DFT results

According to r2SCAN, Ni2GaAs (Pmn21) has a shear modulus of 63 GPa and a Young's modulus of 166 GPa.
According to r2SCAN+rVV10, ordered Hg₀.₅Zn₀.₅As₂ (#5) has a shear modulus of 21 GPa and a Young's modulus of 54 GPa.
At the r2SCAN+U level, Ba₃LaMo₃O₁₂ (#2) shows a shear modulus of 52 GPa and a Young's modulus of 136 GPa.
At the r2SCAN level, CCr₂Re (#166) (spin-unpolarized) shows a shear modulus of 151 GPa and a Young's modulus of 393 GPa.
According to r2SCAN, As₄Ba₂CdFe₃ (#129) has a shear modulus of 32 GPa and a Young's modulus of 80 GPa.
According to r2SCAN, AlMnO₃ (#62) has a shear modulus of 102 GPa and a Young's modulus of 263 GPa.
According to r2SCAN, ordered AgThNTe₀.₅Se₀.₅ (#129) has a shear modulus of 41 GPa and a Young's modulus of 105 GPa.
According to r2SCAN+rVV10, chalcopyrite ZnSnN2 (I-42d) has a shear modulus of 68 GPa and a Young's modulus of 177 GPa.
At the r2SCAN+U level, CuSO4 (Pnma) shows a shear modulus of 34 GPa and a Young's modulus of 89 GPa.
At the r2SCAN+U level, Mn2FeRe2F15 (Cc) shows a shear modulus of 22 GPa and a Young's modulus of 49 GPa.
According to r2SCAN+rVV10, ordered BaTa₂Se₁.₅S₂.₅ (#6) has a shear modulus of 38 GPa and a Young's modulus of 98 GPa.
According to r2SCAN, CaO₂Sc (#166) has a shear modulus of 104 GPa and a Young's modulus of 255 GPa.
At the r2SCAN+rVV10 level, InSb (P-3m1) shows a shear modulus of 11 GPa and a Young's modulus of 29 GPa. In experiments on InSb (F-43m), the shear modulus is 22.1 GPa (isotropic average of measured elastic constants). In experiments on InSb (zincblende, F-43m), the Young's modulus is 61.9 GPa (isotropic polycrystal average).
At the r2SCAN+U level, VF2 (P42/mnm) shows a shear modulus of 29 GPa and a Young's modulus of 80 GPa.
According to r2SCAN, Fe₇Si₂W₃ (#156) has a shear modulus of 122 GPa and a Young's modulus of 309 GPa.
At the r2SCAN+U level, As₂Cu₂MnO₈Zn (#1) shows a shear modulus of 12 GPa and a Young's modulus of 34 GPa.